tetragonal TiTaSi2 (P4/mmm)
functional: r²SCAN
E_form: -0.28 eV per atom

fcc nickel
functional: GGA-PBEsol
elastic tensor component C12: 184.2 GPa
elastic tensor component C44: 146.6 GPa
largest atomic spin magnetic moment: 0.588 μB
VRH Poisson's ratio: 0.298
polycrystalline P-wave velocity: 6.272 km s⁻¹
polycrystalline shear wave velocity: 3.364 km s⁻¹
lab value: C12 147.3 GPa (cubic, single crystal, 298 K), C44 123.5 GPa (fcc, single crystal, 300 K, adiabatic), ordered moment 0.62 μB (for Ni, neutron scattering), Poisson's ratio 0.312 (polycrystal, 293 K, soft), longitudinal speed of sound 5.6 km/s (isotropic), transverse speed of sound 2.96 km/s (polycrystal, 293 K)

hexagonal CoRu (P6_3/mmc)
functional: DFT-LDA
magnetic moment per atom: 0.57 μB/atom

rhombohedral Ge2ZrSnO6 (R3m), biaxial ε∥ = -1%, (10-10) plane
functional: GGA-PBEsol
calculated direct gap Eg,dir: 2.730 eV

trigonal Mg3PSb (P3m1), under 2 GPa
functional: GGA-PBEsol
ΔV/V: -3.514 %

cubic Fe2GeN4 (Fd-3m)
functional: GGA-PBE
magnetic moment per atom: 0.57 μB/atom

MgCuOS (Pmmm)
functional: GGA-PBE
avg. Fermi velocity vF: 4.812 10⁵ m/s

orthorhombic palladium monogermanide, biaxial ε∥ = +2%, (010) plane
functional: GGA-PBEsol
DOS near EF (about ±0.2 eV): 0.300 states/eV per atom
strain-induced change in total energy: 2.624 meV atom⁻¹
average in-plane normal stress (+ tensile, − compressive): 1.158 GPa

orthorhombic Ba2ZrTiO6 (Pmm2), biaxial ε∥ = -1%, (001) plane
functional: rigid-ion Morse (force field)
remark: doubtful
strain-induced change in total energy: 3.102 meV atom⁻¹
average in-plane normal stress (+ tensile, − compressive): -3.672 GPa

rhombohedral Ge2ZrTiO6 (R3m)
functional: GGA-PBEsol
hole effective mass (harmonic mean over directions): 1.394 mₑ

monoclinic In5PAs4 (Cm), biaxial ε∥ = -1.5%, (001) plane
functional: r²SCAN
maximum first-shell As–neighbour separation r_max: 2.638 angstrom
lattice strain perpendicular to the (001) planes: 1.362 %

trigonal platinum dibismuthide (P31m), biaxial ε∥ = +1.2%, (0001) plane
functional: GGA-PBE
lattice parameter a: 6.769 angstrom
lattice constant c: 6.224 angstrom
D_calc: 12.37 g/cm^3
mean nearest-neighbour distance: 2.817 angstrom
shortest Bi–neighbor distance in the first coordination shell: 2.767 angstrom
maximum first-shell Bi–neighbour separation r_max: 2.874 angstrom
lab value: unstrained PtBi2 (pyrite, Pa-3): density 13.526 g/cm³ (298 K); unstrained PtBi2 (trigonal layered, P31m): a = 6.571, c = 6.159 Å (single crystal)